{"compound": "Hf2Pt9Zn", "space_group": "P4/mmm, no. 123", "system": "point defect Au_Pt (site 2 of 4), 1 in 18", "method": "r²SCAN", "density of states within about 0.4 eV of the Fermi level [states/eV per atom]": 0.421}
{"compound": "Zr2CoNi3Si4", "space_group": "P-4m2, no. 115", "system": "point defect Co_Zr^{0}, 40-atom cell", "method": "DFT-LDA", "density of states within about 0.4 eV of the Fermi level [states/eV per atom]": 0.549}
{"compound": "ordered Ge1.5Si5.5C", "space_group": "P1, no. 1", "method": "HSE", "density of states within about 0.4 eV of the Fermi level [states/eV per atom]": 0.051}
{"compound": "Ca3Ga4Al2", "space_group": "C2/m, no. 12", "system": "point defect V_Ca^{0} (12-fold site), 27-atom cell", "method": "HSE", "density of states within about 0.4 eV of the Fermi level [states/eV per atom]": 0.298}
{"compound": "LaCu7O12", "space_group": "Im-3, no. 204", "method": "HSE03", "density of states within about 0.4 eV of the Fermi level [states/eV per atom]": 0.270}
{"compound": "SrAgIn", "space_group": "P31m, no. 157", "system": "point defect Au_Ag (next to 3 In and 6 Sr), 1 in 9", "method": "HSE", "density of states within about 0.4 eV of the Fermi level [states/eV per atom]": 0.502}
{"compound": "SrLaRh2N2", "space_group": "P-4m2", "system": "P substituting for N, 1 in 8", "method": "GGA-PBEsol", "density of states within about 0.4 eV of the Fermi level [states/eV per atom]": 0.418}
{"compound": "ordered W0.75Mo0.25Si2", "space_group": "P4/mmm, no. 123", "system": "point defect Mo_W^{0} (site 2 of 2), 48-atom cell", "method": "rev-vdW-DF2", "density of states within about 0.4 eV of the Fermi level [states/eV per atom]": 0.131}
{"compound": "HfPdGe", "space_group": "P31m, no. 157", "system": "point defect Bi_Ge (next to 6 Hf and 3 Pd), 1 in 9", "method": "WC", "density of states within about 0.4 eV of the Fermi level [states/eV per atom]": 0.376}
{"compound": "Fe3Si", "space_group": "Fm-3m, no. 225", "system": "point defect Sn_Fe (next to 8 Fe), 1 in 24", "method": "SOGGA11", "density of states within about 0.4 eV of the Fermi level [states/eV per atom]": 1.011, "spin polarisation near the Fermi level [%]": 24.56, "net spin moment of the cell [μB]": 30.02, "largest spin moment on one atom [μB]": 2.567}
{"compound": "Ba2PdAu3Zn4", "space_group": "P-4m2, no. 115", "system": "point defect Hg_Au (4-fold site), 1 in 12", "method": "DFT-LDA", "density of states within about 0.4 eV of the Fermi level [states/eV per atom]": 0.483}
{"compound": "Pd2AgCu5", "space_group": "I4/mmm, no. 139", "method": "GGA-PBEsol", "density of states within about 0.4 eV of the Fermi level [states/eV per atom]": 0.352}
{"compound": "Y5TeSe5", "space_group": "P-1, no. 2", "system": "point defect Kr_i^{0}, 33-atom cell", "method": "r²SCAN+SOC", "density of states within about 0.4 eV of the Fermi level [states/eV per atom]": 0.331}
{"compound": "TaNb2Mo5", "space_group": "Fmmm, no. 69", "method": "MS0", "density of states within about 0.4 eV of the Fermi level [states/eV per atom]": 0.573}
{"compound": "Pt5Cu7", "space_group": "C2/m, no. 12", "system": "point defect V_Pt^{0} (site 2 of 3), 36-atom cell", "method": "GGA-PBEsol", "density of states within about 0.4 eV of the Fermi level [states/eV per atom]": 0.682}
{"compound": "Ta5Sb4", "space_group": "I4/m, no. 87", "system": "point defect Ta_Sb^{0}, 27-atom cell", "method": "r²SCAN", "density of states within about 0.4 eV of the Fermi level [states/eV per atom]": 0.473}
{"compound": "Ni3GeSi2", "space_group": "P21/m, no. 11", "system": "point defect Ge_Ni^{0} (next to 1 Ge, 4 Ni and 5 Si), 24-atom cell", "method": "HSE", "density of states within about 0.4 eV of the Fermi level [states/eV per atom]": 0.328}
{"compound": "Zr6IrSn2", "space_group": "P-62m", "system": "As substituting for Sn, 1 in 6", "method": "N12", "density of states within about 0.4 eV of the Fermi level [states/eV per atom]": 0.976}
{"compound": "MoVS3Se", "space_group": "Pmm2, no. 25", "system": "point defect Cu_i^{0}, 24-atom cell", "method": "rVV10", "density of states within about 0.4 eV of the Fermi level [states/eV per atom]": 0.475}
{"compound": "Ti4GaC2S", "space_group": "P-6m2, no. 187", "system": "point defect Hg_Ga, 1 in 4", "method": "rev-vdW-DF2", "density of states within about 0.4 eV of the Fermi level [states/eV per atom]": 0.392}
{"compound": "PtNiAl2", "space_group": "I-4m2, no. 119", "system": "point defect Zn_Pt, 1 in 9", "method": "r²SCAN", "density of states within about 0.4 eV of the Fermi level [states/eV per atom]": 0.220}
{"compound": "L12 Fe3Pt", "space_group": "Pm-3m", "observed": "ordered moment = 2.7 μB (for Fe)", "method": "WC", "density of states within about 0.4 eV of the Fermi level [states/eV per atom]": 1.176, "spin polarisation near the Fermi level [%]": -44.87, "largest spin moment on one atom [μB]": 2.724}
{"compound": "Hf2Ta2S5Se3", "space_group": "P3m1", "system": "neutral S-on-Se antisite (site 2 of 3), 36-atom cell", "method": "GAM", "density of states within about 0.4 eV of the Fermi level [states/eV per atom]": 0.343}
{"compound": "CaPd2Sn", "space_group": "P63/mmc, no. 194", "method": "r²SCAN+SOC", "density of states within about 0.4 eV of the Fermi level [states/eV per atom]": 0.480}
{"compound": "ZrCoGe", "space_group": "P4/nmm, no. 129", "method": "GGA-PBEsol", "density of states within about 0.4 eV of the Fermi level [states/eV per atom]": 0.747}
{"compound": "CaPd4In2Sn", "space_group": "R-3m", "system": "neutral Ca-on-In antisite, 32-atom cell", "method": "HSE", "density of states within about 0.4 eV of the Fermi level [states/eV per atom]": 0.272}
{"compound": "V2CrCo", "space_group": "P4/mmm, no. 123", "system": "point defect Fe_Co, 1 in 8", "method": "GGA-PBEsol", "density of states within about 0.4 eV of the Fermi level [states/eV per atom]": 0.994, "spin polarisation near the Fermi level [%]": 14.88, "net spin moment of the cell [μB]": 5.714, "largest spin moment on one atom [μB]": 0.870}
{"compound": "Hf3PdNiAuAl3", "space_group": "P3, no. 143", "system": "point defect H_i^{0}, 27-atom cell", "method": "rMS-RPBEl", "density of states within about 0.4 eV of the Fermi level [states/eV per atom]": 0.477}
{"compound": "Sc2HfS4", "space_group": "Cmmm", "method": "HISS", "density of states within about 0.4 eV of the Fermi level [states/eV per atom]": 0.338}
{"compound": "CaPt2GaSi", "space_group": "Cmme, no. 67", "system": "point defect Fe_Pt (5-fold site), 1 in 12", "method": "GGA-PBEsol", "density of states within about 0.4 eV of the Fermi level [states/eV per atom]": 0.571, "spin polarisation near the Fermi level [%]": -5.09, "net spin moment of the cell [μB]": 1.361, "largest spin moment on one atom [μB]": 1.280}
{"compound": "Fe2Si3", "space_group": "P-3m1, no. 164", "system": "point defect Si_Fe^{0}, 30-atom cell", "method": "r²SCAN", "density of states within about 0.4 eV of the Fermi level [states/eV per atom]": 0.406}
{"compound": "Y4ZnN3", "space_group": "P63/mmc, no. 194", "system": "point defect V_N^{0} (site 1 of 2), 48-atom cell", "method": "r²SCAN", "density of states within about 0.4 eV of the Fermi level [states/eV per atom]": 0.439}